DFT results

At the revPBE+D3 level, LuSi (Cmcm) shows a volume of 19.1 Å3/atom.
According to PBE0, diphosphorus pentaselenide (P2$_1$/c) has a volume of 32.9 Å3/atom. As measured, it has a volume of 26.97 Å³/atom (295 K, diffraction).